Computed values

Crystal & Symmetry & System & Method & Remark & Highest optical phonon frequency at Γ [1/cm] & expt. \\
\hline
MgZnO2 & Pmn21 & - & GGA-PBE & without LO-TO splitting & 532 & - \\
TaMoGe2Si2 & Cm & - & PET-OMAD-S (machine-learned potential) & without LO-TO splitting & 351 & - \\
NaKH$_{2}$O$_{2}$ & No. 6 & - & SevenNet-l3i5 (machine-learned potential) & without LO-TO splitting & 3724 & - \\
diamond (carbon) & - & - & PET-OMAD-S (machine-learned potential) & without LO-TO splitting & 1272 & highest zone-centre phonon 1332 cm⁻¹ (diamond, single crystal, Raman) \\
NiAgCuAl & No. 216 & - & GGA-PBE & without LO-TO splitting & 270 & - \\
tungsten disulphide & - & free-standing 2D crystal & MS2 & without LO-TO splitting & 449 & - \\
ZnSe & F-43m & on the lattice of ZnS & GGA-PBEsol & without LO-TO splitting & 270 & unstrained ZnSe (zinc blende, F-43m): highest zone-centre phonon 205 cm⁻¹ (powder, 300 K, Raman scattering) \\
Li$_{4}$Au$_{2}$AlPb & No. 160 & - & PET-OMAD-S (machine-learned potential) & without LO-TO splitting & 377 & - \\
HgZn2Te3 & P63mc & - & MACE-MPA-0 (machine-learned potential) & without LO-TO splitting & 171 & - \\
SiSn & Fmmm & -3.6% biaxial strain in the (010) plane & AM05 & without LO-TO splitting & 467 & - \\
tungsten digermanide & No. 139 & -0.5% biaxial strain in the (100) plane & GGA-PBE & without LO-TO splitting & 263 & - \\
WSeTe & P63mc & +1% uniaxial strain along [11-20] & PBE+D3(BJ) & without LO-TO splitting & 279 & - \\
BN & P-6m2 & -0.5% uniaxial strain along [11-20] & GFN1-xTB (tight binding) & without LO-TO splitting & 1269 & unstrained BN (hexagonal, AA' stacking, P63/mmc): highest zone-centre phonon 1366 cm⁻¹ (Raman spectroscopy) \\
SiGe & No. 40 & +2% uniaxial strain along [010] & MACE-MPA-0 (machine-learned potential) & without LO-TO splitting & 393 & Si0.5Ge0.5 (diamond-type random alloy, Fd-3m): highest zone-centre phonon 490 cm⁻¹ (film, 300 K, Raman scattering) \\
WRu$_{2}$Co$_{3}$ & No. 156 & - & MACE-MPA-0 (machine-learned potential) & without LO-TO splitting & 236 & - \\
RuPt & P4/mmm & -1.6% biaxial strain in the (001) plane & WC & without LO-TO splitting & 216 & - \\
YGa$_{2}$InN$_{4}$ & No. 119 & - & PET-MAD-S 1.6 (machine-learned potential) & without LO-TO splitting & 642 & - \\
AlBAs$_{2}$ & No. 160 & - & GGA-PBEsol & without LO-TO splitting & 631 & - \\
Pb$_{2}$HfZrO$_{6}$ & No. 123 & at 3 GPa & MACE-MPA-0+D3(BJ) (machine-learned potential) & without LO-TO splitting & 781 & - \\
L10 NiFe & P4/mmm & +1.5% uniaxial strain along [001], other dimensions held & CHGNet 0.3.0 (machine-learned potential) & without LO-TO splitting & 183 & - \\
NaReS4 & I41/amd & - & SevenNet-0 (machine-learned potential) & doubtful: it relaxed to a cell whose proportions differ from the given one's by over 8%; without LO-TO splitting & 497 & - \\
brucite-type H$_{2}$NiO$_{2}$ & - & -0.75% biaxial strain in the (0001) plane & r²SCAN+rVV10 & without LO-TO splitting & 3755 & unstrained H2NiO2 (P-3m1): highest zone-centre phonon 3634 cm⁻¹ (powder, FTIR spectroscopy) \\
BaAl$_{2}$TiO$_{6}$ & No. 155 & - & rigid-ion Morse (force field) & without LO-TO splitting & 847 & - \\
BaSrZr$_{2}$O$_{6}$ & No. 38 & - & r2SCAN meta-GGA & without LO-TO splitting & 759 & - \\